{"compound": "AlCa2Ge3Pd4", "space_group": "P-4m2, #115", "method": "r²SCAN", "lattice parameter along the a axis [Å]": 4.206, "c-axis lattice parameter [Å]": 10.53}
{"compound": "CdHg2S3", "space_group": "Cc", "system": "Br substituting for S (site 3 of 3), 1 in 18", "method": "r²SCAN", "lattice parameter along the a axis [Å]": 7.293, "lattice parameter b [Å]": 12.62, "c-axis lattice parameter [Å]": 7.320, "average distance from the dopant site to its 4 nearest neighbors [Å]": 2.961, "per-atom volume change ΔV/V_0 [%]": 2.332}
{"compound": "stannite Cu2GeS4Zn", "system": "Sn_S, 25% Sn", "method": "r²SCAN", "lattice parameter along the a axis [Å]": 5.357, "c-axis lattice parameter [Å]": 11.36, "average distance from the dopant site to its 4 nearest neighbors [Å]": 2.598, "per-atom volume change ΔV/V_0 [%]": 9.257}
{"compound": "Al5Cu", "space_group": "P-3m1, #164", "system": "Pb_Al (site 3 of 3), 1 in 20", "method": "r²SCAN", "lattice parameter along the a axis [Å]": 2.863, "c-axis lattice parameter [Å]": 13.29, "average distance from the dopant site to its 12 nearest neighbors [Å]": 2.880, "per-atom volume change ΔV/V_0 [%]": 4.405}
{"compound": "Ga3InN4", "space_group": "P3m1, #156", "system": "Sn_Ga (site 3 of 6), 1 in 18", "method": "r²SCAN", "lattice parameter along the a axis [Å]": 3.285, "c-axis lattice parameter [Å]": 21.58, "average distance from the dopant site to its 4 nearest neighbors [Å]": 2.088, "per-atom volume change ΔV/V_0 [%]": 1.808}
{"compound": "3R-CuO2Y", "system": "Co_Cu, 1 in 7", "method": "r²SCAN", "lattice parameter along the a axis [Å]": 3.537, "c-axis lattice parameter [Å]": 16.98, "average distance from the dopant site to its 2 nearest neighbors [Å]": 1.802, "per-atom volume change ΔV/V_0 [%]": 0.127}
{"compound": "Y4Zn3Sn", "space_group": "R-3m", "method": "r²SCAN", "lattice parameter along the a axis [Å]": 5.096, "c-axis lattice parameter [Å]": 25.24, "calculated density [g/cm³]": 5.884, "nearest-neighbor distance averaged over all atoms [Å]": 3.014, "minimum distance between any two atoms [Å]": 2.948}
{"compound": "MnFe2Si", "space_group": "Fm-3m", "method": "PBEsol", "lattice parameter along the a axis [Å]": 5.520, "calculated density [g/cm³]": 7.691, "nearest-neighbor distance averaged over all atoms [Å]": 2.390, "mean separation ⟨d⟩ between iron and its 8 closest neighbors [Å]": 2.390, "experiment": "a = 5.664 Å (L2_1 full Heusler, 300 K, powder XRD)"}
{"compound": "VCo2Ga3", "space_group": "P4/mmm", "method": "r²SCAN", "lattice parameter along the a axis [Å]": 2.789, "c-axis lattice parameter [Å]": 9.471}
{"compound": "Zr6RuBi2", "space_group": "P31m", "system": "Ti substituting for Zr (13-fold site), 1 in 18", "method": "r²SCAN", "lattice parameter along the a axis [Å]": 7.967, "c-axis lattice parameter [Å]": 3.665, "average distance from the dopant site to its 13 nearest neighbors [Å]": 3.262, "per-atom volume change ΔV/V_0 [%]": -0.794}
{"compound": "MgCu2-type Pt2Yb", "system": "Au_Pt, 1 in 16", "method": "r²SCAN", "lattice parameter along the a axis [Å]": 7.635, "average distance from the dopant site to its 6 nearest neighbors [Å]": 2.720, "per-atom volume change ΔV/V_0 [%]": 0.667}
{"compound": "WMoRuNi", "space_group": "Pmm2", "system": "Fe substituting for Mo, 1 in 8", "method": "r²SCAN", "lattice parameter along the a axis [Å]": 2.732, "lattice parameter b [Å]": 4.311, "c-axis lattice parameter [Å]": 4.666, "average distance from the dopant site to its 12 nearest neighbors [Å]": 2.623, "per-atom volume change ΔV/V_0 [%]": -1.076}
{"compound": "Sn3GeSi8", "space_group": "P3m1", "system": "C substituting for Si (site 6 of 8), 1 in 24", "method": "r²SCAN", "lattice parameter along the a axis [Å]": 4.017, "c-axis lattice parameter [Å]": 19.80, "average distance from the dopant site to its 4 nearest neighbors [Å]": 2.133, "per-atom volume change ΔV/V_0 [%]": -2.808}
{"compound": "Li2TeCl6", "space_group": "P-31m", "method": "r2SCAN+D3(BJ)", "lattice parameter along the a axis [Å]": 6.382, "c-axis lattice parameter [Å]": 5.885}
{"compound": "Hf3N4Zr", "space_group": "P63/mmc, #194", "system": "Bi_Hf (site 1 of 2), 5.56% Bi", "method": "r²SCAN", "lattice parameter along the a axis [Å]": 3.192, "c-axis lattice parameter [Å]": 21.61, "average distance from the dopant site to its 6 nearest neighbors [Å]": 2.499, "per-atom volume change ΔV/V_0 [%]": 2.196}
{"compound": "Ti3TaC", "space_group": "C2/m", "system": "F substituting for C, 1 in 6", "method": "r²SCAN", "lattice parameter along the a axis [Å]": 9.823, "lattice parameter b [Å]": 4.329, "c-axis lattice parameter [Å]": 7.704, "average distance from the dopant site to its 6 nearest neighbors [Å]": 2.239, "per-atom volume change ΔV/V_0 [%]": -0.627}